K₅Sr₂Sb₃ (Fmmm, No. 69), Ba_K (12-fold site), on 1 of 15 sublattice sites by DFT (PBE) → lattice constant a 8.105 Å, lattice constant b 8.097 Å, lattice constant c 26.39 Å, mean distance from the doped site to its 12 nearest neighbours 3.936 Å, change in volume per atom 1.258 %
RuCuAl₃ (I4mm, No. 107), Pb_Al (next to 2 Al, 4 Cu and 4 Ru), on 1 of 15 sublattice sites by DFT (PBE) → lattice constant a 3.217 Å, lattice constant c 14.00 Å, mean distance from the doped site to its 10 nearest neighbours 2.843 Å, change in volume per atom 3.909 %
Co₃Au (Pm3̄m, No. 221) by DFT (PBEsol) → lattice constant a 3.647 Å
Ge2SiP3 (Cm) by PBE+D3(BJ) → lattice constant a 14.60 Å, lattice constant b 3.624 Å, lattice constant c 8.978 Å, density 3.774 g/cm³, mean distance to the nearest neighbour 2.325 Å, β of the conventional cell 99.35 °
HfSnS4 (P3m1) by PBE+D3(BJ) → lattice constant a 3.635 Å, lattice constant c 11.67 Å
ZrTi₂N₃ (I4/mmm, No. 139), Pb_Ti, on 1 of 10 sublattice sites by r2SCAN meta-GGA → lattice constant a 3.146 Å, lattice constant c 13.31 Å, mean distance from the doped site to its 6 nearest neighbours 2.413 Å, change in volume per atom 4.627 %
WReO₆ (P4/mmm, No. 123) by DFT (PBE) → lattice constant a 3.813 Å, lattice constant c 7.631 Å
Ga₂SeS (R3m, No. 160), Cd_Ga (next to 1 Ga and 3 S), 25% Cd-doped by PBE+D3(BJ) → lattice constant a 3.787 Å, lattice constant c 22.86 Å, mean distance from the doped site to its 4 nearest neighbours 2.508 Å, change in volume per atom 3.245 %
cristobalite-type GeO₂ (P4₁2₁2, No. 92), F_O, on 1 of 16 sublattice sites by DFT (PBEsol) → lattice constant a 4.996 Å, lattice constant c 7.508 Å, mean distance from the doped site to its 2 nearest neighbours 2.137 Å, change in volume per atom 4.786 %
Ge₃Si₇ (Cm, No. 8), B_Si (site 2 of 7), on 1 of 21 sublattice sites by DFT-LDA → lattice constant a 6.634 Å, lattice constant b 3.827 Å, lattice constant c 15.81 Å, mean distance from the doped site to its 4 nearest neighbours 2.102 Å, change in volume per atom -2.814 %
AlB₅N₆ (P6̄2m, No. 189) by PBE+D3(BJ) → lattice constant a 4.527 Å, lattice constant c 6.421 Å, density 2.405 g/cm³, mean distance to the nearest neighbour 1.487 Å, mean distance from Al to its 3 nearest neighbours 1.729 Å
half-Heusler LiZnP, Ni_Li, on 1 of 16 sublattice sites by r2SCAN meta-GGA → lattice constant a 5.688 Å, mean distance from the doped site to its 4 nearest neighbours 2.399 Å, change in volume per atom -0.807 %
Mn₃Ge (P6₃/mmc, No. 194) by DFT (PBE) → lattice constant a 5.163 Å, lattice constant c 4.175 Å, density 8.183 g/cm³, mean distance to the nearest neighbour 2.515 Å, shortest distance between two atoms 2.493 Å [expt.: a = 5.36, c = 4.32 Å (hexagonal DO19)]
SrHfCu₂Sb₄ (P4mm, No. 99) by DFT (PBE) → lattice constant a 4.308 Å, lattice constant c 10.17 Å
GeSiC₂ (P6̄m2, No. 187), Bi_Ge, on 1 of 9 sublattice sites by r2SCAN+D3(BJ) → lattice constant a 3.150 Å, lattice constant c 7.444 Å, mean distance from the doped site to its 3 nearest neighbours 2.137 Å, change in volume per atom 6.550 %
AlWCN (P3m1, No. 156) by DFT (PBE) → lattice constant a 3.125 Å, lattice constant c 5.679 Å
LiAgP₂S₆ (C2, No. 5) by DFT (PBEsol) → lattice constant a 11.09 Å, lattice constant b 6.816 Å, lattice constant c 6.620 Å, β of the conventional cell 126.2 °
NbMoSe₂Te₂ (P6̄m2, No. 187) by rev-vdW-DF2 → lattice constant a 3.502 Å, lattice constant c 13.31 Å
Fe₄Si₃Ge (R3, No. 146) by r2SCAN meta-GGA → lattice constant a 6.277 Å, lattice constant c 7.754 Å
Ru₄IrCu₃Al₆ (Amm2, No. 38), Sn_Al (site 2 of 6), 8.33% Sn-doped by r2SCAN meta-GGA → lattice constant a 3.023 Å, lattice constant b 4.143 Å, lattice constant c 30.01 Å, mean distance from the doped site to its 8 nearest neighbours 2.582 Å, change in volume per atom 2.257 %
ScBS₃ (I4̄m2, No. 119) by DFT (PBEsol) → lattice constant a 3.401 Å, lattice constant c 14.65 Å, density 2.978 g/cm³, mean distance to the nearest neighbour 2.170 Å, shortest distance between two atoms 2.013 Å
TaMoC₂ (P6̄m2, No. 187), Mn_Ta, on 1 of 9 sublattice sites by DFT-LDA → lattice constant a 2.912 Å, lattice constant c 5.610 Å, mean distance from the doped site to its 6 nearest neighbours 2.166 Å, change in volume per atom -1.684 %
LaCuOTe (P4/nmm) by DFT (PBE) → lattice constant a 4.189 Å, lattice constant c 9.430 Å, density 6.946 g/cm³, mean distance to the nearest neighbour 2.537 Å, shortest distance between two atoms 2.407 Å [expt.: a = 4.181, c = 9.342 Å (Rietveld refinement of powder diffraction)]
MoAl₅ (C2/c, No. 15), Ge_Al (next to 10 Al and 2 Mo), on 1 of 30 sublattice sites by r2SCAN meta-GGA → lattice constant a 8.499 Å, lattice constant b 4.900 Å, lattice constant c 9.196 Å, mean distance from the doped site to its 12 nearest neighbours 2.789 Å, change in volume per atom 0.074 %